First-principles data

Calculations on tetragonal Hf3 O8 Si1 [I-42m] with hybrid DFT (HSE06) yield a calculated min. direct gap of 6.57 eV and a calculated fundamental gap including spin–orbit effects of 6.31 eV. With DFT (r2SCAN), we obtain for tetragonal Ba5 Bi2 O2 [P4/mmm] a calculated min. direct gap of 0.53 eV. With hybrid DFT (HSE06), we obtain for rhombohedral Cr1 Ge1 S3 [R-3] a calculated min. direct gap of 2.51 eV. Calculations on tetragonal As4 Ge1 Sn1 Zn2 [I-4] with hybrid DFT (HSE06) yield a calculated min. direct gap of 0.88 eV. Calculations on orthorhombic In2 S1 Te2 [Imm2] with hybrid DFT (HSE06) yield a calculated min. direct gap of 1.87 eV. Calculations on ScInTe3 [R3m] with hybrid DFT (HSE06) yield a calculated min. direct gap of 1.31 eV. With hybrid DFT (HSE06), we obtain for SbAs3Te6 [Cm] a calculated min. direct gap of 0.75 eV. Calculations on orthorhombic N6 W1 Zr3 [Iba2] with hybrid DFT (HSE06) yield a calculated min. direct gap of 2.42 eV. Calculations on pyrochlore cadmium pyrotantalate with hybrid DFT (HSE06) yield a calculated min. direct gap of 4.11 eV, a calculated fundamental gap including spin–orbit effects of 3.64 eV, a crystal density of 8.27 g cm⁻³ and an energy above the convex hull of competing phases of -24 meV atom⁻¹. Measurements on it find a band gap of 3.35 eV. With hybrid DFT (HSE06), we obtain for tetragonal In2 Se4 Te1 [I4/m] a calculated min. direct gap of 2.21 eV and a calculated fundamental gap including spin–orbit effects of 2.04 eV. Calculations on trigonal C1 Ca2 F2 N2 [P-3m1] with hybrid DFT (HSE06) yield a calculated min. direct gap of 5.40 eV. Calculations on ScV3O9 [P21/m] with hybrid DFT (HSE06) yield a calculated min. direct gap of 4.17 eV, a crystal density of 3.80 g cm⁻³ and an energy above the convex hull of competing phases of 103 meV atom⁻¹. Calculations on trigonal hafnium disulphide [P-3m1] with hybrid DFT (HSE06) yield a calculated min. direct gap of 2.87 eV. With hybrid DFT (HSE06), we obtain for tetragonal Be1 Cd1 Ge2 P4 [I-4] a calculated min. direct gap of 2.03 eV. With DFT (r2SCAN), we obtain for CaO [Pm-3m] a calculated min. direct gap of 3.59 eV. Measurements on CaO (Fm-3m) find a smallest direct gap of 7.08 eV (assigned to Γ though others put the least direct gap at X, at an unstated temperature). With hybrid DFT (HSE06), we obtain for rhombohedral Ca3 Fe1 O6 Rh1 [R-3c] a calculated min. direct gap of 2.81 eV and a calculated fundamental gap including spin–orbit effects of 2.79 eV.